Ba2ZrSnO6 (space group Fm-3m) (using the Ba2TiSnO6 cell parameters) was studied in PBEsol, where its static relative permittivity equals 21.8.

ordered AlSe0.5S0.5 (space group P-6m2) was studied in r2SCAN+rVV10, where its harmonic average of the effective mass of holes over crystal directions equals 0.530 m0.

Within PBE, Ga3InN4 (space group I4/mmm) (remark: doubtful) is found to have an average DOS within approximately ±0.2 eV of the Fermi level of 0.028 states/eV per atom.

CdZnGa4O8 (space group F-43m) (uniaxially strained by -2.4% along [110]) was studied in HSE06@PBE, where its calculated direct band gap equals 3.546 eV.

Within vdW-DF-cx, Cd5Hg3Te8 (space group Pm) (Pm order with 54% unlike pairs) (remark: doubtful: it includes the strain energy of another functional's geometry) is found to have an energy relative to the Pm ordering with 33% unlike pairs of 1.016 meV per atom.

Within PET-OMat-S (machine-learned potential), ordered GaTe0.5S0.5 (space group R-3m) ((10-10) plane strained biaxially by -1%) is found to have an elastic strain energy of -0.177 meV per atom and a mean in-plane stress (negative in compression) of 0.067 GPa.

Within r²SCAN, Ba2ZrTiO6 (space group P4/mmm) is found to have a length of lattice vector a of 4.118 Å, a length of lattice vector c of 8.165 Å, a density of 6.114 g cm⁻³, a mean nearest-neighbour (NN) spacing of 2.180 Å, a shortest O–neighbor distance in the first coordination shell of 1.942 Å and a largest O–ligand distance in the first coordination shell of 2.141 Å.

Within PBE+D3(BJ), Hf3SnS8 (space group P-3m1) ((0001) plane strained biaxially by +2%) is found to have a harmonic average of the effective mass of holes over crystal directions of 0.687 m0, an elastic strain energy of 8.425 meV per atom and a mean in-plane stress (negative in compression) of 3.089 GPa.

double perovskite Sr2MgWO6 (space group I4/m) was studied in r²SCAN, where its formation enthalpy equals -3.02 eV atom⁻¹.

Within PBEsol, HfVO4 (space group I-4m2) (spins alternating (001) planes) (remark: doubtful) is found to have an average DOS within approximately ±0.4 eV of the Fermi level of 0.454 states/eV per atom.

TiNb2Mo5 (space group Cm) was studied in r²SCAN, where its shortest Nb–neighbor distance in the first coordination shell equals 2.694 Å and its largest Nb–ligand distance in the first coordination shell equals 3.260 Å.

Within HSE06, Y2CdP2Br2 (space group R3m) ((0001) plane strained biaxially by -0.75%) is found to have a calculated Eg of 1.16 eV.

ordered HgCl0.5I0.5 (space group I4mm) (uniaxially strained by +1% along [110]) was studied in HSE06@PBE, where its calculated direct band gap equals 3.356 eV.

MgCd3MnO6 (space group R-3c) was studied in PBE+U, where its length of lattice vector a equals 9.615 Å and its length of lattice vector c equals 10.60 Å.

Within PBEsol, SnO2 (space group P63/mmc) is found to have a cell volume per atom of 28.6 Å³/atom. Measurements on SnO2 (P42/mnm) find a volume of 11.92 Å³/atom (diffraction).

PdSeS (space group Pca2_1) ((001) plane strained biaxially by -0.75%) was studied in rVV10 (remark: without LO-TO splitting), where its highest Γ-point phonon frequency equals 349 cm^-1.

antiperovskite Ca3SnO (space group Pm-3m) (+6.75% shear, axes [001] and [110]) was studied in HSE06, where its calculated Eg equals 0.20 eV.

Within rev-vdW-DF2, MoSeTe (space group Amm2) is found to have a density of 7.345 g cm⁻³ and a mean nearest-neighbour (NN) spacing of 2.638 Å.

Heusler MnNi2In (using the MnCu2In cell parameters) was studied in LDA, where its average DOS within approximately ±0.2 eV of the Fermi level equals 0.678 states/eV per atom, its avg. Fermi velocity vF equals 4.789 10⁵ m/s, its spin polarisation near the Fermi level equals -34.03 % and its largest local spin magnetic moment μ_spin equals 3.805 Bohr magnetons. In experiments on unstrained MnNi2In (Fm-3m), the ordered moment is 3.7 μB (for Mn, 15 K, XMCD).

Within PBEsol, TiW2CN2 (space group P-6m2) is found to have a cell volume per atom of 10.0 Å³/atom.

Within PBEsol+D3(BJ), Mg3Cd3SeTe5 (space group P3m1) is found to have a harmonic average of the effective mass of holes over crystal directions of 0.279 m0.

Within PBE, Pt2Pd2GeSi3 (space group Pm) ((001) plane strained biaxially by -1%) is found to have a cell volume per atom of 15.5 Å³/atom.

Within r2SCAN0, YLuZr2O7 (space group Imma) (using the LaLuZr2O7 cell parameters) is found to have a calculated Eg of 5.24 eV.

ReSSe (space group P-3m1) was studied in vdW-DF-cx, where its lowest optical phonon frequency at Γ (imaginary shown as negative) equals 25.90 cm^-1.